1. Ti4AuIn3 in P4/mmm: DFT (PBEsol) formation enthalpy -0.27 eV atom⁻¹
2. WRu$_{2}$Zn in P4/mmm: DFT (PBEsol) formation enthalpy -0.07 eV atom⁻¹
3. Sr$_{6}$Ga$_{5}$N in R-3c, neutral gallium monovacancy (3-fold site), cell size N$_{atoms}$ = 24: BEEF-vdW N(E) within ~0.4 eV of E$_{F}$ 0.464 states/eV per atom
4. Mn$_{2}$Rh$_{3}$Ge in P-3m1: DFT (r2SCAN) frequency of the lowest Γ-point optical mode (negative values denote imaginary frequencies) 149.6 1/cm
5. (100)-oriented Ta$_{2}$Co surface in I4/mcm, 12.1-Å-thick slab: hybrid DFT (HSE06) N(E) within ~0.2 eV of E$_{F}$ 0.671 states/eV per atom
6. (110)-oriented Cr$_{4}$Al surface in I4/m, 4.5-Å-thick slab: DFT (PBEsol) (remark: doubtful) surface formation energy 3.78 J/m^2
7. Cd$_{5}$ZnSTe$_{5}$ in P3m1, neutral sulfur on the tellurium site (site 2 of 5), 36-atom host supercell, chemical potentials taken from the elemental phases: WC (remark: doubtful: it includes the strain energy of another functional's geometry) formation enthalpy 0.00 eV
8. La$_{7}$Pt$_{2}$Te$_{2}$ in Imm2, potassium on the lanthanum site (3-fold site), substituted fraction x = 1/21: DFT (PBEsol) substitution energy 1.19 eV
9. La$_{2}$PbO$_{5}$ in Pbam: SCAN+rVV10 formation enthalpy -2.82 eV atom⁻¹
10. palmierite-type Ba$_{3}$Nb$_{2}$O$_{8}$ in R-3m, calcium on the barium site (6-fold site), substituted fraction x = 1/12: DD-r²SCANH computed widest gap in the density of states around E$_{F}$ 7.261 eV, computed energy of the lowest unoccupied state relative to the highest occupied state 7.261 eV
11. (001)-oriented SnSSe surface in F-43m, 10.6-Å-thick slab: HISS computed electronic band gap 1.47 eV; vs experiment: SnSSe (alloy, P-3m1): band gap = 1.59 eV (nanostructure, diffuse reflectance)
12. Cs$_{3}$K$_{2}$AgSb$_{2}$ in R-3m: DFT (r2SCAN) length of lattice vector a 6.268 Å, lattice parameter c 29.52 Å, ρ 4.108 g cm⁻³, mean distance to the closest neighbouring atom 3.337 Å, shortest interatomic distance 2.695 Å
13. MgScGa in P31m, cadmium on the gallium site (next to 6 Mg and 3 Sc), substituted fraction x = 1/9: DFT (r2SCAN) length of lattice vector a 7.001 Å, lattice parameter c 4.267 Å, mean distance between the dopant and its 9 nearest neighbours 2.857 Å, change in average atomic volume 1.198 %
14. (010)-oriented PdIn$_{2}$ surface in Fddd, 7.4-Å-thick slab: BEEF-vdW (remark: doubtful: it includes the strain energy of another functional's geometry) surface formation energy 0.69 J/m^2
15. MnCuO$_{2}$ in I4$_{1}$22: hybrid DFT (HSE06) maximum phonon frequency at Γ (simulation cell) 705.8 1/cm, highest spin moment of any atom 3.411 μB; vs experiment: MnCuO2 (triclinic, magnetically ordered, P-1): ordered moment = 3.05 μB (powder, for Mn, earlier neutron diffraction)
16. Zr$_{4}$Ti$_{2}$Ge$_{3}$ in Amm2: DFT (r2SCAN) V/N 19.3 Å³/atom